Calculated properties

hexagonal Ni₂In, under 16 GPa by PBE (remark: doubtful: the average over energy may be far from the value at the Fermi level itself, and can even change the other way) -> density of states within about 0.2 eV of the Fermi energy 0.588 states/eV per atom
NaLaZr₂O₆ in Pmma, No. 51 by LAK (remark: doubtful) -> hole conductivity effective mass (directional harmonic mean) 1.232 m₀
Au₁₀CdSn in C2, No. 5 by rev-vdW-DF2 -> theoretical E_gap 0.0 eV
Ta₂Al₃C₄ in P6₃/mmc, No. 194, +2% uniaxial strain parallel to [11̄00] by PET-MAD-S 1.6 (machine-learned potential) -> strain energy 4.861 meV/atom, uniaxial normal stress (compression negative) 7.058 GPa
LiBiHf₂O₆ in Fm3̄m, No. 225 by r2SCAN -> enthalpy of formation -2.7 eV per atom
AlBN₂ in R3m, No. 160 by LDA -> V/N 8 Å³/atom
Mo₃Ga in Pm3̄n, No. 223, cell parameters taken from V₃Ga by PBEsol -> density of states within about 0.2 eV of the Fermi energy 0.387 states/eV per atom
MgZnO₂ in C2/m, No. 12 by r2SCAN -> V/N 10 Å³/atom
Sc₂InGaN₄ in Pmmm, No. 47 by r2SCAN -> V/N 11 Å³/atom
SrMnZnSb₂ in Pnma, No. 62 by PBE -> cell parameter a 10.65 Å, b-axis lattice constant 4.403 Å, unit-cell edge length c 11.46 Å
Os₂Si₃ in Pbcn, No. 60, ε_biax = +3% in the (001) plane by PBEsol -> cell parameter a 11.48 Å, b-axis lattice constant 9.240 Å, unit-cell edge length c 5.473 Å, density 10.63 g/cm^3, mean distance to the closest neighbouring atom 2.398 Å, distance from osmium to the closest atom in its first coordination shell 2.386 Å [observed: Os2Si3 (Pbcn): a = 11.094, b = 8.927, c = 5.551 Å (diffraction, on the paper's own axes); unstrained Os2Si3 (orthorhombic Ru2Ge3 type, Pbcn): density = 11.15 g/cm³ (X-ray density)]
Al3PAsSb in Imm2 by LDA -> polycrystalline P-wave velocity 5.801 km/s, transverse sound velocity v_t of the polycrystalline aggregate 3.222 km/s, Debye temperature (elastic) 372.6 K